r2SCAN predicts that a (101)-oriented slab of barium cobalt nitride (BaCo2N2) (about 8 Å thick, orientation given in the ordered crystal's axes, with copper in place of the outermost cobalt) (remark: doubtful) has a largest local magnetic moment (spin contribution) of 1.809 μB.
PBEsol gives RuRh2NiAl4 intermetallic (space group Amm2) a volume per atom of 13 Å³ per atom.
PBEsol gives Sc substituting for La in lanthanum rhodium cobalt arsenide (La2RhCo3As4) (space group P-4m2) (dopant: Sc, 25%) a lattice parameter a of 4.136 Å, a length of lattice vector c of 9.420 Å, an average distance from the dopant site to its 17 nearest neighbors of 3.118 Å and a relative change in volume per atom of -2.541 %.
HSE06 predicts that neutral Sc on the Pt site (next to 12 Pt) in ScPt7 intermetallic (space group Fm-3m) (32-site supercell, μ_Sc at the Sc-rich limit) (remark: doubtful: it includes the strain energy of another functional's geometry) has a formation energy of -5.2 eV.
HSEsol gives the (1 0 0) surface of ScZnSn intermetallic (space group Pnma) (film 13.3 angstroms in thickness) (remark: doubtful: it includes the strain energy of another functional's geometry) a specific surface energy of 1.4 J/m².
PBEsol gives the (1 0 0) surface of titanium nickel germanide (Ti4NiGe3) (space group I4/mcm) (film 9.7 angstroms in thickness) an average nearest-neighbor distance ⟨dNN⟩ of 2.503 Å, a slab thickness between the outermost nuclei of 8.961 Å and a shortest interatomic distance of 2.392 Å.
N12 predicts that CoSb2-type IrN2 has a formation energy per atom of 0.5 eV/atom.
PBEsol gives Mg2La2BiSbO (space group Cmcm) a density of states within about 0.4 eV of the Fermi energy of 0.463 states/eV per atom and a formation energy referenced to the I4/mmm phases of Mg2La2Sb2O and Mg2La2Bi2O of 2.507 meV per atom.
PBEsol gives lanthanum yttrium antimonide (La5YSb6) (space group C2/m) a bulk modulus of 58 GPa.
PET-MAD-S 1.6 (machine-learned potential) predicts that the (110) surface of ScZr5Zn4 (space group P4/mmm) (6.9 Å film) has a specific surface energy of 1.8 J/m².
optB88-vdW predicts that neutral Ag on the Au site (13-fold site) in Au4Ag3Al intermetallic (space group P4/mmm) (32-atom supercell) has a density of states within about 0.4 eV of the Fermi energy of 0.272 states/eV per atom.
LDA gives the (11-20) surface of Pt2CuIn4 intermetallic (space group R-3m) (film 6.4 angstroms in thickness) an E_vac − EF of 4.4 eV.
HSE03 predicts that the (1 0 0) surface of calcium palladium nitride (Ca4Pd2N) (space group I4/mmm) (film 7.0 angstroms in thickness) (remark: doubtful: the k-mesh, or the interpolation on it, may be too coarse) has a density of states within about 0.2 eV of the Fermi energy of 0.310 states/eV per atom.
r2SCAN gives Ca2Pt2In intermetallic (space group C2/c) a lattice parameter a of 10.11 Å, a unit-cell parameter b of 5.684 Å, a length of lattice vector c of 8.146 Å, a ρ of 8.585 g/cm^3, an average nearest-neighbor distance ⟨dNN⟩ of 2.803 Å and an interaxial angle β in the conventional cell of 104.6 degrees. Measurements on it find a = 10.043, b = 5.689, c = 8.131 Å (X-ray powder and single-crystal diffraction, on the paper's own axes).
r2SCAN gives the (1 0 0) surface of vanadium oxide (VO) (space group P4/nmm) (film 4.2 angstroms in thickness) a specific surface energy of 1.4 J/m².
PBEsol predicts that ordered Sn0.5Ge0.5Se0.125S0.125Te0.75 (space group Pm) has a median of the energy distribution of optical transitions of 1.405 eV and a formation energy referenced to the R3m phases of Sn2Ge2STe3 and Sn2Ge2SeTe3 of 0.738 meV per atom.